Calculated properties

According to DFT-HSE06, corundum-type In2O3 (space group R-3c) has a computed band gap Eg of 2.8 eV. In experiments on it, the band gap is 3.0 eV (corundum type, approximate).
At the DFT-HSE06 level, CuZn2InSe4 (space group I-42m) shows a computed band gap Eg of 1.4 eV.
At the DFT-HSE06 level, LiN6Na (space group C2/m, monoclinic) shows a computed band gap Eg of 5.2 eV.
At the r²SCAN+U level, CuCrF6 (space group R32) shows a computed band gap Eg of 0.7 eV.
According to DFT-HSE06, CaGeN2 (space group I-42d, tetragonal) has a computed band gap Eg of 4.0 eV.
At the DFT-r2SCAN level, Ac2O12Rb3Ta3 (space group R3m, rhombohedral) shows a computed band gap Eg of 4.5 eV.
At the DFT-r2SCAN level, N3PW (space group P-62m, hexagonal) shows a computed band gap Eg of 0.0 eV.
At the G0W0 with spin-orbit coupling level, BiRbS2 (space group R-3m, rhombohedral) shows a computed band gap Eg of 1.7 eV. Measurements on BiRbS2 (R-3m) find a band gap of 1.36 eV (300 K, thermal gap).
At the DFT-r2SCAN level, Bi2IrLu4 (space group I4/mcm, tetragonal) shows a computed band gap Eg of 0.0 eV.
According to DFT-HSE06, vacancy-ordered double perovskite I6Rb2Ti has a computed band gap Eg of 1.7 eV.
At the r²SCANh level, RbNbO3 (space group R3m) shows a computed band gap Eg of 3.9 eV.
According to DFT-PBE, PaNTe (space group P4/nmm) has a computed band gap Eg of 0.2 eV.
According to DFT-HSE06, InAlSb2 (space group I-42d) has a computed band gap Eg of 1.3 eV.
According to DFT-HSE06, Cs2N2Si (space group C2/m, monoclinic) has a computed band gap Eg of 1.9 eV.
At the DFT-HSE06 level, Lu2O5SrZn (space group I4/mcm, tetragonal) shows a computed band gap Eg of 5.0 eV.
At the HSEsol level, CaCu2S2 (space group P-3m1) shows a computed band gap Eg of 2.4 eV.